Simulation summary

According to GGA-PBEsol, MnFe6Pd (Pmm2) has a V/N of 11.6 Å3/atom.
According to MACE-MPA-0 (machine-learned potential), CoRhCl6 (R-3) (pressurized to 12 GPa) has a V/N of 16.7 Å3/atom.
At the rVV10 level, C6H12N3OP (R3m) (pressurized to 2 GPa) shows a V/N of 7.2 Å3/atom. Experimentally, C6H12N3OP (R3m) at ambient pressure has a volume of 7.89 Å³/atom (diffraction).
At the r²SCAN level, SrPtTl6 (P4/mmm) shows a V/N of 29.5 Å3/atom.
At the GFN1-xTB (tight binding) level, WPt7 (I4/mmm) shows a V/N of 17.2 Å3/atom.
At the PET-OMAD-S+D3(BJ) (machine-learned potential) level, La2SiBr2 (R-3m) shows a V/N of 30.4 Å3/atom.
At the SevenNet-0 (machine-learned potential) level, HfZrNi2Ge2 (Pmn21) shows a V/N of 15.6 Å3/atom.
At the HSE level, Nb7Cr (I4/mmm) shows a V/N of 17.0 Å3/atom.
At the GGA-PBEsol level, Sr2Au2PAs (P-6m2) (uniaxial [11-20] strain of +1.2%) shows a V/N of 23.4 Å3/atom.
According to LDA, BiAsS4 (I-4) has a V/N of 23.0 Å3/atom.
At the GGA-PBEsol level, L10 AuCu (P4/mmm) (-4.5% biaxial strain in the (100) plane) shows a V/N of 14.0 Å3/atom. Experiment gives unstrained AuCu (P4/mmm) a volume of 14.39 Å³/atom (diffraction).
At the LDA level, Sn3F8 (P21/c) shows a V/N of 14.0 Å3/atom.
According to HISS, Pt2Co3Si4 (P3m1) has a V/N of 13.3 Å3/atom.
At the r²SCAN level, paraelectric BaAl2O4 (under biaxial strain of -2.4% in the (0001) plane) shows a V/N of 14.3 Å3/atom. In experiments on unstrained BaAl2O4 (P6322), the volume is 14.88 Å³/atom (diffraction).
According to r²SCAN, CaGd3Cd12 (P-6m2) has a V/N of 23.8 Å3/atom.
At the r²SCAN level, Au2GaSn2 (Cmc21) (uniaxial [010] strain of +1.2%) shows a V/N of 24.1 Å3/atom.
At the HSE level, AuGe4GaSb4 (P2) (pressurized to 3 GPa) shows a V/N of 22.1 Å3/atom.
At the HISS level, PdGe2 (Cmce) shows a V/N of 17.1 Å3/atom.
At the GGA-PBEsol level, GeSi10C5 (P3m1) shows a V/N of 14.3 Å3/atom.
According to r²SCAN, CoPt3Ni2Si3 (Imm2) (+0.5% uniaxial strain along [001]) has a V/N of 13.4 Å3/atom.
At the rVV10 level, thiourea (CH4N2S) phase VI (Pnma) (at 4 GPa) shows a V/N of 8.9 Å3/atom.
According to TM, rock-salt InSb (Fm-3m) has a V/N of 27.1 Å3/atom. When InSb (F-43m) is measured, the volume is 33.98 Å³/atom (diffraction).
According to r²SCAN, UCu2P2O10 (C2/m) (under biaxial strain of +2% in the (010) plane) has a V/N of 13.4 Å3/atom.
According to r²SCAN, Ga8P7Sb (I-42m) (-1.6% biaxial strain in the (001) plane) has a V/N of 20.8 Å3/atom.
According to GGA-PBEsol, Ti2FeIr2PdZnGa (I212121) (-1.2% uniaxial strain along [100]) has a V/N of 13.6 Å3/atom.
According to MACE-MPA-0 (machine-learned potential), SrCaGeO4 (Cmcm) has a V/N of 12.8 Å3/atom.
At the r2SCAN+D3(BJ) level, C12H6Se6 (C2/c) (remark: doubtful: two programs disagree under rVV10) shows a V/N of 15.2 Å3/atom. When it is measured, the volume is 16.01 Å³/atom (295 K, diffraction).
According to optB88-vdW, Cs2PtI6 (Fm-3m) (under biaxial strain of -0.75% in the (111) plane) has a V/N of 39.0 Å3/atom. Experimentally, unstrained Cs2PtI6 (Fm-3m) has a volume of 38.59 Å³/atom (diffraction).
At the GGA-PBEsol level, Ti2RuSi2 (P4/mbm) shows a V/N of 14.3 Å3/atom.
According to rVV10, C3H6Te (P21/c) has a V/N of 11.0 Å3/atom.
At the HSE level, ThS2 (P4/nmm) shows a V/N of 22.8 Å3/atom. As measured, ThS2 (Pnma) has a volume of 22.25 Å³/atom (diffraction).
According to SevenNet-0 (machine-learned potential), Ni7Sb (P-6m2) has a V/N of 11.8 Å3/atom.